{"compound": "Ba2Zr2N5", "space_group": "P4/mmm", "method": "MACE-MPA-0 (machine-learned potential)", "elastic constant C44 [GPa]": 39.97, "Poisson's ratio (Hill average)": 0.350, "longitudinal speed of sound in a polycrystal [km/s]": 5.101, "transverse speed of sound in a polycrystal [km/s]": 2.447, "elastic Debye temperature [K]": 312.1}
{"compound": "Ga3AlN3As", "space_group": "Pm", "method": "DFT (r2SCAN)", "density [g/cm³]": 5.410, "mean distance to the nearest neighbour [Å]": 2.009, "lattice constant a [Å]": 5.481, "lattice constant b [Å]": 3.354, "lattice constant c [Å]": 5.897, "β of the conventional cell [°]": 90.53}
{"compound": "SrCaPd2Sn4Si2", "space_group": "C2", "method": "PET-OMAD-S (machine-learned potential)", "remark": "doubtful: it relaxed to a cell whose proportions differ from the given one's by over 8%", "volume [Å³/atom]": 22.9}
{"compound": "LaCoPtSi2", "space_group": "P4/nmm", "system": "spins ferromagnetic", "method": "DFT (r2SCAN)", "density of states within about 0.2 eV of the Fermi level [states/eV per atom]": 0.506, "spin polarisation near the Fermi level [%]": 2.08, "largest spin moment on one atom [μB]": 0.832}
{"compound": "BaInAlO4", "space_group": "I4mm", "method": "SCAN+rVV10", "hole mass (harmonic mean over directions) [m_e]": 1.502}
{"compound": "W3Ti2Si2C7", "space_group": "R3m", "system": "+1% uniaxial strain along [0001]", "method": "DFT-PBEsol", "calculated band gap [eV]": 0.00}
{"compound": "Ba2CuO2F", "space_group": "R-3m", "method": "DFT-PBEsol", "calculated band gap [eV]": 2.24}
{"compound": "NbTaAl", "space_group": "P6_3/mmc", "method": "PET-OMAD-S (machine-learned potential)", "energy of formation [eV/atom]": -0.14}
{"compound": "FeIr3", "space_group": "Pm-3m", "system": "+1.6% uniaxial strain along [001], other dimensions held", "method": "DFT (r2SCAN)", "net moment [μB/atom]": 0.00}
{"compound": "Mn3N2", "space_group": "I4/mmm", "system": "+3% uniaxial strain along [001]", "experiment": "unstrained Mn3N2 (I4/mmm): ordered moment = 3.4 μB (for Mn, 11 K, neutron powder diffraction)", "method": "DFT-PBEsol", "remark": "not the ground state", "density of states within about 0.2 eV of the Fermi level [states/eV per atom]": 0.656, "spin polarisation near the Fermi level [%]": -47.37, "largest spin moment on one atom [μB]": 2.809, "uniaxial stress, positive in tension [GPa]": 10.12}
{"compound": "Zr2AgGa3", "space_group": "R-3m", "method": "mBEEF", "calculated band gap [eV]": 0.00}
{"compound": "SnC12Si", "space_group": "R3m", "method": "DFT (r2SCAN)", "density [g/cm³]": 4.543, "mean distance to the nearest neighbour [Å]": 1.611, "lattice constant a [Å]": 2.668, "lattice constant c [Å]": 51.75, "mean distance from the C site to its 4 nearest neighbours [Å]": 1.687}
{"compound": "MgLaNi2P2", "space_group": "P-3m1", "method": "HSE12s", "volume [Å³/atom]": 15.8}
{"compound": "K2Cd2STeSe", "space_group": "Cm", "method": "DFT-PBEsol", "volume [Å³/atom]": 30.8}
{"compound": "delafossite ScCuO2", "space_group": "R-3m", "system": "+3% biaxial strain in the (11-20) plane", "method": "DFT (r2SCAN)", "remark": "doubtful", "hole mass (harmonic mean over directions) [m_e]": 1.058}
{"compound": "GaNbO4", "space_group": "Pnc2", "method": "DFT (r2SCAN)", "hole mass (harmonic mean over directions) [m_e]": 2.147, "shear modulus (Hill average) [GPa]": 76.36, "Young's modulus (Hill average) [GPa]": 203.6, "Poisson's ratio (Hill average)": 0.333, "longitudinal speed of sound in a polycrystal [km/s]": 7.206}
{"compound": "NaBaAgHfS4", "space_group": "P-42_1m", "method": "DFT-PBEsol", "energy of formation [eV/atom]": -1.32}
{"compound": "NiAl", "space_group": "P213", "method": "PET-OMAD-S (machine-learned potential)", "longitudinal speed of sound in a polycrystal [km/s]": 6.599, "transverse speed of sound in a polycrystal [km/s]": 3.640, "elastic Debye temperature [K]": 527.5}
{"compound": "Y2RuNiGe4", "space_group": "Amm2", "method": "DFT (LDA)", "remark": "doubtful: it includes the strain energy of another functional's geometry", "energy of formation [eV/atom]": -0.70}
{"compound": "Pt2CuAl4", "space_group": "C2/m", "method": "DFT-PBEsol", "lowest optical phonon at the zone centre (negative if imaginary) [cm⁻¹]": 63.21}
{"compound": "Fr3KBrCl3", "space_group": "Amm2", "method": "hybrid DFT (HSE06)", "calculated smallest direct gap [eV]": 5.281, "median energy of the optical transitions [eV]": 11.53}
{"compound": "Cd2CrAl3O8", "space_group": "R-3m", "method": "MACE-MPA-0 (machine-learned potential)", "volume [Å³/atom]": 11.1}
{"compound": "VWS3Se", "space_group": "R3m", "method": "vdW-DF2", "density of states within about 0.2 eV of the Fermi level [states/eV per atom]": 0.218, "spin polarisation near the Fermi level [%]": -67.99, "largest spin moment on one atom [μB]": 0.894}
{"compound": "Co4Pd3Ir", "space_group": "Immm", "method": "MACE-MPA-0 (machine-learned potential)", "bulk modulus [GPa]": 198}